Simulation summary

- CsCoO2 [Fd-3m]: PBEsol+DMFT highest long-lived on-site d-electron moment in the paramagnetic (PM) phase 3.614 μ_B, largest instantaneous d-shell magnetic moment 3.658 μ_B
- C6BrI2N3O6 [C2]: r2SCAN+D3(BJ) (remark: doubtful) conduction-band effective mass 4.26 m₀
- rock salt germanium(II) sulfide [Fm-3m]: r2SCAN+SOC (remark: doubtful: the gap is so narrow that the bands may be crossed or inverted) calculated minimum direct band gap 0.065 eV; vs lab value: GeS (Pnma): smallest direct gap = 1.6 eV (single crystal, room-temperature absorption)
- cubic PbVO3 [Pm-3m]: GGA-PBEsol net spin moment 0.07 μ_B/atom
- Co3Ni3GeSi5 [Pmm2], (001) biaxial strain, ε = -1%: GGA-PBEsol cell volume per atom 11.2 Å³ per atom
- MnIrCoAl [P4222]: r²SCAN N(E) within ~0.4 eV of EF 0.638 states/eV per atom, spin polarization ratio near the Fermi energy 19.07 %, max. atomic spin moment ms 3.592 μ_B, energy relative to the F-43m ordering 25.76 meV/atom
- Hf4NiGaN2 [P-6m2]: GGA-PBEsol cell volume per atom 14.6 Å³ per atom
- Y4Co2InGa3 [Cm], +1.5% uniaxial strain along [010]: GGA-PBEsol cell volume per atom 20.5 Å³ per atom
- InAl2As2Sb [Cm]: AM05 hole conductivity effective mass (directional harmonic mean) 0.140 m₀
- WO3 [P6/mmm]: TM cell volume per atom 10.8 Å³ per atom; vs lab value: WO3 (P21/c): volume = 13.24 Å³/atom (diffraction)
- CsV2S2O [P4/mmm]: MACE-MPA-0 (machine-learned potential) cell volume per atom 20.9 Å³ per atom
- C4H4N6O5 [P2_1/c]: HISS+SOC (remark: doubtful) hole conductivity effective mass (directional harmonic mean) 3.908 m₀
- CrPSe3 [C2/m]: HSE calculated energy gap 0.00 eV
- Ta7Fe [Im-3m]: EAM (force field) incompressibility 182 GPa
- CuV3O8 [C2/m], (010) biaxial strain, ε = -1%: GGA-PBEsol (remark: doubtful) cell volume per atom 12.4 Å³ per atom
- AuCd2InSe4 [I-42m]: LDA formation energy from the elements -0.38 eV/atom